Simulation summary

- tetragonal Ni2LaP2 (I4/mmm), lattice fixed to that of ZrNi2P2: PBEsol calculated band gap 0.00 eV
- CdI2-type zirconium(IV) telluride: HSEsol calculated band gap 0.00 eV
- tetragonal BaNaSF (P4/nmm): GW (G0W0 from HSE06) calculated band gap 5.58 eV
- ScTl2InCl6 (R3): PBEsol calculated band gap 2.60 eV
- orthorhombic SnMg2GeN4 (Pmn21), -1.5% strain applied along the [100] axis: PBEsol calculated band gap 1.44 eV
- Co4FeNi3 (Im-3m): HSE06 calculated band gap 0.00 eV
- orthorhombic TaSr2NO3 (Cmcm), (010) biaxial strain, ε_∥ = -3.6%, ε_⊥ = 0: HSE03 calculated band gap 1.69 eV
- orthorhombic Zn3Ba2 (Immm), lattice fixed to that of Ca2Zn3: BLYP calculated band gap 0.00 eV
- tetragonal hafnium(IV) chloride (HfCl4) (I-42m), lattice fixed to that of TiCl4: PBEsol0 calculated band gap 6.94 eV
- Cu2MgSiO4 (C2/m): HSE06 calculated band gap 2.80 eV
- bridgmanite (MgSiO3) (Pnma): r2SCAN0+SOC calculated band gap 9.73 eV [measured: MgSiO3 (enstatite, Pbca): band gap 8.8 eV (300 K, normal-incidence specular reflectance)]
- tetragonal Ca2Ba2As2O (I4/mmm): HSE06 calculated band gap 1.10 eV
- tetragonal Zn5CdSe6 (P-4m2): evGW0@r2SCAN calculated band gap 2.44 eV [measured: Zn5CdSe6 (alloy, F-43m): band gap 2.43 eV (295 K, free-exciton photoluminescence)]
- HgSe (C2): HSE06+D3(BJ) calculated band gap 1.52 eV [measured: HgSe (F-43m): band gap 0.0 eV (zero-gap material)]
- rhombohedral ordered In0.25Ga0.75As (R3m): HSE06 calculated band gap 0.78 eV [measured: In0.25Ga0.75As (alloy, F-43m): band gap 1.18 eV (film, strained on GaAs, optical measurement)]
- 4H-carborundum: TPSS calculated band gap 2.36 eV [measured: band gap 3.3 eV (4H, indirect)]
- tetragonal AuIrSr4 (P4/mmm): HISS calculated band gap 0.00 eV
- tetragonal Ag2TiSb (P4/mmm): HSE06 calculated band gap 0.00 eV
- cubic GaRh7 (Fm-3m): PBEsol calculated band gap 0.00 eV
- cubic GaMn2Cr (Fm-3m): HSE06 (remark: doubtful) calculated band gap 0.00 eV
- tetragonal BeCaSi2N4 (I-4): PBEsol+U calculated band gap 3.00 eV
- trigonal AlBN2 (P3m1), (0001) in-plane biaxial strain of -1%: HSEsol calculated band gap 5.33 eV
- tetragonal Ni2MoZrGe4 (P4mm): HSE06 calculated band gap 0.00 eV
- tetragonal AgSr2LiO4 (P4/mmm): B3PW91 calculated band gap 2.48 eV
- Ca2La4Pd5Pt (I4/mmm): HISS calculated band gap 0.00 eV
- tetragonal Ca2LiPSe (P4/mmm), (001) in-plane biaxial strain of -4.5%: evGW0@r2SCAN calculated band gap 2.83 eV
- orthorhombic Ga3In2P2As3 (Imm2): optB88-vdW calculated band gap 0.00 eV
- tetragonal ZnRhSr (P4/nmm): HSE06 calculated band gap 0.00 eV
- trigonal Ga7InSe6S2 (P3m1), pressurized to 0.5 GPa: HSE06+D3(BJ) calculated band gap 1.79 eV
- Ag2CoSiO4 (I-42m): N12 calculated band gap 0.00 eV
- monoclinic CuPd (C2/m), lattice fixed to that of PdAu: HSE06 calculated band gap 0.00 eV [measured: unstrained CuPd (Pm-3m): band gap 0 eV (metallic, no gap)]
- Mg2HfZrCu4 (P4/mmm): HSE06 calculated band gap 0.00 eV